crystal & space group & system & method & result & lab value \\
\hline
β-F$_{2}$Kr & P4$_{2}$/mnm, no. 136 & at 1 GPa & r2SCAN+rVV10 & lattice constant a 4.418 Å; c-axis lattice parameter 5.611 Å; volumetric mass density 3.693 g/cm^3; mean distance to the closest neighbouring atom 1.896 Å; shortest bond length from Kr to its first coordination sphere 1.896 Å; d$_{max}$ from Kr to its first coordination shell 1.896 Å & F2Kr (P42/mnm) at ambient pressure: a = 4.585, c = 5.827 Å (193 K); F2Kr (tetragonal) at ambient pressure: density = 3.24 g/cm³ (298 K) \\
GaOPS$_{3}$ & P1, no. 1 & uniaxially strained by +1.2% along [001] & r2SCAN meta-GGA & lattice constant a 5.282 Å; cell length b 5.626 Å; c-axis lattice parameter 5.747 Å; volumetric mass density 2.772 g/cm^3; mean distance to the closest neighbouring atom 1.856 Å; shortest bond length from S to its first coordination sphere 2.043 Å & - \\
ordered Sn$_{0.25}$Si$_{0.25}$Ge$_{0.5}$ & P3m1, no. 156 & at 4.5 GPa & r2SCAN meta-GGA & lattice constant a 4.022 Å; c-axis lattice parameter 6.700 Å; volumetric mass density 5.165 g/cm^3; mean distance to the closest neighbouring atom 2.450 Å; shortest bond length from Ge to its first coordination sphere 2.419 Å; d$_{max}$ from Ge to its first coordination shell 2.530 Å & - \\
Cu$_{2}$InLaO$_{4}$ & P-3m1, no. 164 & -1.5% equibiaxial strain in (0001) & HSE06 hybrid DFT & lattice constant a 3.543 Å; c-axis lattice parameter 11.56 Å; volumetric mass density 5.878 g/cm^3; mean distance to the closest neighbouring atom 1.942 Å; shortest bond length from Cu to its first coordination sphere 1.815 Å; d$_{max}$ from Cu to its first coordination shell 1.828 Å & - \\
CdHg$_{2}$S$_{4}$Zn & I-42m, no. 121 & - & HSE06 hybrid DFT & lattice constant a 5.793 Å; c-axis lattice parameter 11.53 Å; volumetric mass density 6.069 g/cm^3; mean distance to the closest neighbouring atom 2.435 Å & - \\
BGa$_{2}$P$_{3}$ & Cmc2$_{1}$, no. 36 & uniaxially strained by -0.75% along [010] & r2SCAN meta-GGA & lattice constant a 10.91 Å; cell length b 6.232 Å; c-axis lattice parameter 5.955 Å; volumetric mass density 3.990 g/cm^3; mean distance to the closest neighbouring atom 2.104 Å; shortest bond length from P to its first coordination sphere 1.982 Å & - \\
AgBa$_{2}$Br$_{6}$Na & R3, no. 146 & at 2 GPa & r2SCAN meta-GGA & lattice constant a 7.881 Å; c-axis lattice parameter 16.92 Å; volumetric mass density 4.844 g/cm^3; mean distance to the closest neighbouring atom 2.847 Å; shortest bond length from Ag to its first coordination sphere 2.755 Å; d$_{max}$ from Ag to its first coordination shell 2.850 Å & - \\
LaPt$_{4}$Zn & F-43m, no. 216 & - & r2SCAN meta-GGA & lattice constant a 7.614 Å; volumetric mass density 14.82 g/cm^3; mean distance to the closest neighbouring atom 2.833 Å & - \\
PtTa$_{5}$ & C2/m, no. 12 & -0.75% equibiaxial strain in (100) & r2SCAN meta-GGA & lattice constant a 10.32 Å; cell length b 3.347 Å; c-axis lattice parameter 6.353 Å; volumetric mass density 17.55 g/cm^3; mean distance to the closest neighbouring atom 2.814 Å; shortest bond length from Ta to its first coordination sphere 2.813 Å & - \\
CaKO$_{4}$RbSn & P2/m, no. 10 & -1.5% equibiaxial strain in (001) & r2SCAN meta-GGA & lattice constant a 5.784 Å; cell length b 3.295 Å; c-axis lattice parameter 6.550 Å; volumetric mass density 4.808 g/cm^3; mean distance to the closest neighbouring atom 2.294 Å; shortest bond length from Rb to its first coordination sphere 2.842 Å & - \\
AsB$_{4}$P$_{2}$Sb & P-4m2, no. 115 & - & r2SCAN meta-GGA & lattice constant a 3.368 Å; c-axis lattice parameter 9.605 Å; volumetric mass density 4.600 g/cm^3; mean distance to the closest neighbouring atom 2.035 Å; shortest bond length from B to its first coordination sphere 1.994 Å; d$_{max}$ from B to its first coordination shell 2.207 Å & - \\
B$_{2}$Co$_{3}$Y & P6/mmm, no. 191 & - & r2SCAN meta-GGA & lattice constant a 5.000 Å; c-axis lattice parameter 2.956 Å; volumetric mass density 7.455 g/cm^3; mean distance to the closest neighbouring atom 2.203 Å; shortest bond length from Co to its first coordination sphere 2.066 Å; d$_{max}$ from Co to its first coordination shell 2.066 Å & a = 5.021, c = 3.025 Å (diffraction) \\
Hg$_{2}$MgS$_{6}$Zn$_{3}$ & P3m1, no. 156 & at 1.5 GPa & HSE06 hybrid DFT & lattice constant a 3.940 Å; c-axis lattice parameter 19.50 Å; volumetric mass density 5.154 g/cm^3; mean distance to the closest neighbouring atom 2.384 Å; shortest bond length from S to its first coordination sphere 2.329 Å; d$_{max}$ from S to its first coordination shell 2.513 Å & - \\
TaW2C2 & C2/m & - & DFT (PBEsol) & lattice constant a 5.266 Å; cell length b 3.038 Å; c-axis lattice parameter 7.555 Å; volumetric mass density 16.17 g/cm^3; mean distance to the closest neighbouring atom 2.132 Å; average bond length from Ta to its 6 closest atoms 2.205 Å & - \\
A15 Mo$_{3}$Pt & - & - & DFT (PBEsol) & lattice constant a 4.956 Å; volumetric mass density 13.17 g/cm^3; mean distance to the closest neighbouring atom 2.551 Å; average bond length from Mo to its 14 closest atoms 2.880 Å & a = 4.987 Å \\
Ba$_{2}$Br$_{6}$KNa & R3, no. 146 & +1.5% equibiaxial strain in (0001) & r2SCAN meta-GGA & lattice constant a 8.176 Å; c-axis lattice parameter 20.66 Å; volumetric mass density 3.400 g/cm^3; mean distance to the closest neighbouring atom 3.098 Å; shortest bond length from Ba to its first coordination sphere 3.205 Å; d$_{max}$ from Ba to its first coordination shell 3.278 Å & - \\